First-principles data

At the PET-OMat-S (machine-learned potential) level, Ti4ZnCoN2 [Amm2] (-2.4% biaxial strain in the (010) plane) shows a volume per atom of 11.8 Å^3/atom.
According to HSE06, HgZnCdSe3 [Cc] has a volume per atom of 27.0 Å^3/atom.
At the PBEsol level, OsGa3 [P42/mnm] shows a volume per atom of 17.7 Å^3/atom.
At the r2SCAN+SOC level, Ba6Sr2MgCa3 [Imm2] shows a volume per atom of 52.6 Å^3/atom.
According to mBEEF, Nb4MoC2N3 [P-6m2] has a volume per atom of 10.7 Å^3/atom.
At the HSE06 level, HfAg5 [P4/mmm] shows a volume per atom of 18.4 Å^3/atom.
According to PET-OMAD-S+D3(BJ) (machine-learned potential), Al2BAs3 [I-4m2] (+1.5% biaxial strain in the (001) plane) has a volume per atom of 19.4 Å^3/atom.
At the SOGGA level, In6GaAs3Sb4 [Cm] shows a volume per atom of 30.5 Å^3/atom.
According to vdW-DF3-opt1, AuCuCoSn [P3m1] (at 5 GPa) has a volume per atom of 16.1 Å^3/atom.
According to r²SCAN, CaLa2SnO6 [R3] has a volume per atom of 14.5 Å^3/atom.
According to r²SCAN, RbAgSe [P4/nmm] has a volume per atom of 28.3 Å^3/atom.
At the r2SCAN+D3(BJ) level, SrAl2 [P4/nmm] shows a volume per atom of 25.7 Å^3/atom.
According to r²SCAN, B3 beryllium telluride has a volume per atom of 22.6 Å^3/atom.
According to MACE-MPA-0+D3(BJ) (machine-learned potential), Rb4I3BrF4 [Amm2] (+1.5% uniaxial strain along [001]) has a volume per atom of 29.3 Å^3/atom.
According to PBEsol, BaHOAt [C2/m] has a volume per atom of 27.7 Å^3/atom.
According to r²SCAN, Al3InSe4 [Pm-3m] (-0.8% uniaxial strain along [110]) has a volume per atom of 21.6 Å^3/atom.
At the SevenNet-0+D3(BJ) (machine-learned potential) level, Ga4Se3S [P63mc] (+1.2% biaxial strain in the (0001) plane) shows a volume per atom of 24.5 Å^3/atom.
According to rev-vdW-DF2, PtS2 [R-3m] (-2.4% biaxial strain in the (0001) plane) has a volume per atom of 18.9 Å^3/atom. Experiment gives unstrained PtS2 (P-3m1) a volume of 18.26 Å³/atom (diffraction).
According to PBEsol, Sc3InAl2N6 [Pmmm] has a volume per atom of 10.6 Å^3/atom.
At the r²SCAN level, GaIn4As3N2 [Imm2] shows a volume per atom of 21.3 Å^3/atom.
At the HSE06 level, BaCo2SbAs [I4mm] (remark: doubtful: the cells may be in different spin or electronic states, so their differences needn't come from the stated change) shows a volume per atom of 20.7 Å^3/atom.
According to optPBE-vdW, AlB2-type MnB2 [P6/mmm] has a volume per atom of 7.8 Å^3/atom. In experiments on MnB2 (P6/mmm), the volume is 7.93 Å³/atom (diffraction).
According to MACE-MPA-0 (machine-learned potential), ZrMoN [P4/nmm] (at 16 GPa) has a volume per atom of 13.0 Å^3/atom.
According to PBEsol, Na2CuAg3Cl6 [C2] (-1.2% biaxial strain in the (100) plane) has a volume per atom of 24.8 Å^3/atom.